{"compound": "Tl(NH3)2Cl", "space_group": "C2/c", "method": "r2SCAN+rVV10", "phonon free energy F_ph(50 K) [meV atom⁻¹]": 206, "phonon free energy F_ph(100 K) [meV atom⁻¹]": 203, "phonon free energy F_ph(200 K) [meV atom⁻¹]": 189, "phonon free energy F_ph(298 K) [meV atom⁻¹]": 170, "phonon free energy F_ph(600 K) [meV atom⁻¹]": 86, "phonon free energy F_ph(1000 K) [meV atom⁻¹]": -66}
{"compound": "CaBi2HfO6", "space_group": "R3", "method": "r2SCAN", "specific heat capacity at constant volume c_V (T = 298 K) [J/g·K]": 0.283}
{"compound": "EuGa2Si2O8", "space_group": "P-3", "method": "r2SCAN", "remark": "without LO-TO splitting", "highest optical phonon frequency at Γ [cm-1]": 1150}
{"compound": "Zn4TeSe3", "space_group": "P-43m", "method": "r2SCAN", "Fröhlich effective mass for holes [m_0]": 0.59, "Frohlich mass (electron) [m_0]": 0.13}
{"compound": "Sr3MgGeN4", "space_group": "Pnna", "method": "r2SCAN", "specific heat capacity at constant volume c_V (T = 298 K) [J/g·K]": 0.439}
{"compound": "wurtzite-stannite Li2CdGeS4", "method": "r2SCAN", "Δa/a (%) per 1% ΔV/V": 0.23, "Δb/b (%) per 1% ΔV/V": 0.46, "per cent change in c-axis length for a unit-cell volume change of 1 per cent": 0.31}
{"compound": "CsTa(PO4)2", "space_group": "C2/m", "method": "HSE06", "ε_∞": 2.67, "n": 1.63, "birefringence magnitude": 0.072, "reflectance in the transparent region below the gap": 0.058, "electronic polarisability [Å³ per formula unit]": 17.3}
{"compound": "TiAl3-type Pd3In", "space_group": "I4/mmm", "method": "r2SCAN", "phonon free energy F_ph(50 K) [meV atom⁻¹]": 23, "phonon free energy F_ph(100 K) [meV atom⁻¹]": 18, "phonon free energy F_ph(200 K) [meV atom⁻¹]": -5, "phonon free energy F_ph(298 K) [meV atom⁻¹]": -40, "phonon free energy F_ph(600 K) [meV atom⁻¹]": -192, "phonon free energy F_ph(1000 K) [meV atom⁻¹]": -452}
{"compound": "Mg2Pt3O8", "space_group": "C2/m", "method": "r2SCAN", "ε_∞": 5.51, "ionic dielectric constant": 3.49, "n": 2.35, "birefringence magnitude": 0.571, "reflectance in the transparent region below the gap": 0.162, "electronic polarisability [Å³ per formula unit]": 21.7}
{"compound": "ilmenite-type TlSbO3", "space_group": "R-3", "system": "holes", "method": "HSE06 with spin–orbit coupling", "600 K Seebeck coefficient when doped to 1e+18 carriers per cubic centimeter [μV K⁻¹]": 547, "600 K Seebeck coefficient when doped to 1e+19 carriers per cubic centimeter [μV K⁻¹]": 350, "600 K Seebeck coefficient when doped to 1e+20 carriers per cubic centimeter [μV K⁻¹]": 169, "600 K Seebeck coefficient when doped to 1e+21 carriers per cubic centimeter [μV K⁻¹]": 73}
{"compound": "rubidium zirconium phosphate", "space_group": "R-3c", "method": "r2SCAN", "average second-order on-site IFC of Rb atoms [N/m]": 36, "average second-order on-site IFC of Zr atoms [N/m]": 395, "average second-order on-site IFC of P atoms [N/m]": 1015, "average second-order on-site IFC of O atoms [N/m]": 347}
{"compound": "lithium pyrosilicate", "space_group": "P-421m", "method": "r2SCAN", "heat of formation [eV per atom]": -2.61}
{"compound": "Cu3VTe2Se2", "space_group": "Cmm2", "system": "free carriers (electrons)", "method": "r2SCAN with spin–orbit coupling", "remark": "The undoped crystal's own electrons and holes change the coefficient by 10 μV/K or more up to 10¹⁸ per cm³ at 600 K and up to 10²⁰ at 900 K, and the second set's often at heavier doping and lower temperature too. Those values, of which some even have their sign reversed, hang on the gap, and on giving electrons and holes the same relaxation time. r2SCAN usually makes a gap too narrow", "300 K Seebeck coefficient when doped to 1e+18 carriers per cubic centimeter [μV K⁻¹]": -659, "300 K Seebeck coefficient when doped to 1e+19 carriers per cubic centimeter [μV K⁻¹]": -462, "300 K Seebeck coefficient when doped to 1e+20 carriers per cubic centimeter [μV K⁻¹]": -275, "300 K Seebeck coefficient when doped to 1e+21 carriers per cubic centimeter [μV K⁻¹]": -123}
{"compound": "La3AuGeSe7", "space_group": "P63", "system": "for T = 300 K", "method": "r2SCAN+rVV10", "frequency at 50% cumulative lattice thermal conductivity for 100 nm grains [cm-1]": 34, "frequency at 90% cumulative lattice thermal conductivity for 100 nm grains [cm-1]": 92}
{"compound": "thortveitite-type scandium pyrogermanate", "system": "Sc 2p, reference: scandium, in space group 194", "method": "r2SCAN", "BE relative to the VBM [eV]": 398.90, "core-level binding energy shift [eV]": 0.60, "initial-state shift [eV]": -2.23, "core-level shift due to final-state effects [eV]": 2.84}
{"compound": "C-type lutetium pyrosilicate", "system": "for T = 300 K", "experiment": "thermal conductivity 8.7 W/(m K) (polycrystal, 295 K, steady-state thermoreflectance)", "method": "r2SCAN", "κ_lat (a axis) [W/(m K)]": 11, "b-direction phonon thermal conductivity k_ph [W/(m K)]": 7.1, "κ_L,c [W/(m K)]": 9.2}
{"compound": "HfZrTiPd4As4", "space_group": "Pm", "system": "at 300 K", "method": "r2SCAN", "frequency at 50% cumulative lattice thermal conductivity for 100 nm grains [cm-1]": 49, "frequency at 90% cumulative lattice thermal conductivity for 100 nm grains [cm-1]": 92}
{"compound": "gadolinium oxytelluride", "space_group": "I4/mmm", "method": "HSE06", "ε_∞": 6.22, "n": 2.49, "birefringence magnitude": 0.278, "reflectance in the transparent region below the gap": 0.183, "electronic polarisability [Å³ per formula unit]": 15.0}
{"compound": "Cs3Ti2Br9", "space_group": "Cmc21", "method": "HSE06", "ε_∞": 3.42, "n": 1.85, "birefringence magnitude": 0.087, "reflectance in the transparent region below the gap": 0.089, "electronic polarisability [Å³ per formula unit]": 49.6}
{"compound": "Ca4PtGa3", "space_group": "Pmm2", "method": "PBEsol with spin–orbit coupling", "plasma frequency [eV]": 3.4, "Fermi velocity v_F (rms) [×10⁶ m/s]": 0.41, "D(E_F) including both spins [per eV per atom]": 0.64, "total e–ph coupling constant": 0.40, "transport electron-phonon coupling constant": 0.51, "λ_tr-weighted median phonon energy [meV]": 9.3}
{"compound": "Zr2(PO4)2(SO4)", "space_group": "Cc", "method": "r2SCAN", "remark": "signs depend on the cell's orientation", "piezoelectric charge coefficient d31 [pC/N]": 0.1, "piezoelectric charge coefficient d32 [pC/N]": -0.1, "piezoelectric charge coefficient d33 [pC/N]": -0.1, "piezoelectric charge coefficient d35 [pC/N]": 1.2}
{"compound": "PrBi2O4Cl", "space_group": "P4/mmm", "method": "r2SCAN with spin–orbit coupling", "thermoelectric power of the undoped crystal parallel to the a axis at 900 K [μV K⁻¹]": -576, "intrinsic S_cc(900 K) [μV K⁻¹]": -582}
{"compound": "ZnAlON", "space_group": "Pca21", "system": "free carriers (electrons)", "method": "r2SCAN with spin–orbit coupling", "900 K Seebeck coefficient when doped to 1e+18 carriers per cubic centimeter [μV K⁻¹]": -477, "900 K Seebeck coefficient when doped to 1e+19 carriers per cubic centimeter [μV K⁻¹]": -283, "900 K Seebeck coefficient when doped to 1e+20 carriers per cubic centimeter [μV K⁻¹]": -115}
{"compound": "TiSnO4", "space_group": "I41md", "system": "Ti 2p3/2", "method": "HSE06", "BE relative to the VBM [eV]": 455.93}